Compound, Symmetry, System, Theory, Remark, Result, experiment
LaYV₂O₈, I4̄m2, -, DFT-PBEsol, -, lowest optical-branch frequency at the BZ center (negative for an imaginary mode) 77.32 1/cm; ⟨ε_∞⟩ 4.294; mean long-wavelength refractive index 2.072; refractive index difference n_e − n_o 0.217, -
BaBePH, P3m1, -, DFT-r2SCAN, -, ε_s 14.2, -
Ba2CaLaSb2, P-4m2, -, r2SCAN+SOC, -, calculated bandgap 0.00 eV, -
LaPtGa₂Al, Imm2, -, DFT-r2SCAN, -, E_f -0.95 eV/atom, -
3R-MoS₂, R3m, +1% [0001] uniaxial strain, rev-vdW-DF2, without LO-TO splitting, highest phonon wavenumber at q = 0 (without LO–TO splitting) 457 1/cm, "unstrained MoS2 (P63/mmc): highest zone-centre phonon = 470 cm⁻¹ (300 K, infrared reflectivity)"
Ba₂CaPbS₄, P2/m, -, DFT-r2SCAN, -, E_f -1.98 eV/atom, -
Pb₂SnBr₆, R3̄m, -, DFT-HSE06, -, calculated E_g (direct) 3.063 eV, -
ordered GaP₀.₇₅Sb₀.₂₅, Amm2, -, PET-MAD-S 1.6+D3(BJ) (machine-learned potential), -, atomic volume 21.9 Å³/atom, -